We ran LDA on orthorhombic I (space group Cmce) and found that its mean electron effective mass is 0.29 m_e.
We ran HSE06+D3 on Br4C6O6Ru2 (space group C2/m) and found that its shortest distance from Br to its first shell of neighbours is 2.547 Å and its longest distance from Br to its first shell of neighbours is 2.577 Å.
When ordered CdSe0.125S0.375Te0.5 (space group Pm) (at 2 GPa) is calculated with r2SCAN, the computed smallest direct gap is 0.474 eV.
When CI2Sc2 (space group P-3m1) (-0.5% biaxial strain in the (0001) plane) is calculated with optB88-vdW, the computed band gap is 0.00 eV.
We ran BLYP on Al6Co2IrRh2Ru (space group Pmm2) (remark: doubtful: it includes the strain energy of another functional's geometry) and found that its formation energy is -0.81 eV/atom.
We ran v2-sregTM on IrMnRhV (space group Pmmm) (+1.5% biaxial strain in the (001) plane) (remark: doubtful) and found that its density of states within about 0.2 eV of the Fermi level is 0.839 states/eV per atom, its mean Fermi velocity is 4.019 10⁵ m/s, its spin polarisation near the Fermi level is -36.76 % and its largest spin moment on one atom is 2.471 μB.
We ran HSE06 on CuV (space group P4/mmm) (on the lattice of VPt) and found that its density of states within about 0.2 eV of the Fermi level is 0.634 states/eV per atom and its mean Fermi velocity is 5.551 10⁵ m/s.
When BaO3Zr (space group P2_1/m) is calculated with PET-OMAD-S (machine-learned potential), the volume is 21.6 Å³/atom. Measurements on BaO3Zr (Pm-3m) find a volume of 14.73 Å³/atom (diffraction).
When O9P2Ti2 (space group P2_1/c) (+1.6% uniaxial strain along [010]) is calculated with HSE06 (remark: doubtful), the mean electron effective mass is 5.57 m_e.
When CoPt5 (space group P4/mmm) is calculated with EAM (force field) (remark: without LO-TO splitting), the highest zone-center phonon frequency is 233 cm-1.
When NbO6Sr2Ti (space group Fm-3m) is calculated with LAK (remark: doubtful: it includes the strain energy of another functional's geometry), the formation energy is -3.36 eV/atom.
When Zn4S3Te (space group Pm) is calculated with PBEsol, the volume is 21.2 Å³/atom.
When Ag3AlGa2S6 (space group P31m) (P31m order with 67% unlike pairs) is calculated with HSE06, the lattice constant a is 6.155 Å, the lattice constant c is 6.850 Å, the density is 5.041 g/cm³ and the mean distance to the nearest neighbour is 2.421 Å.
We ran HSE06 on PuIn2 (space group Cmmm) (+2.25% biaxial strain in the (100) plane, other dimensions held) (remark: not the ground state) and found that its density of states within about 0.4 eV of the Fermi level is 0.429 states/eV per atom.
We ran LDA on Pb2SeS (space group P4/mmm) (+0.75% biaxial strain in the (001) plane) and found that its energy relative to the unstrained cell is 1.473 meV/atom and its mean in-plane stress, positive in tension is 1.204 GPa.
When I5In4Na (space group R-3m) is calculated with PBEsol (remark: doubtful), the static dielectric constant is 19.3.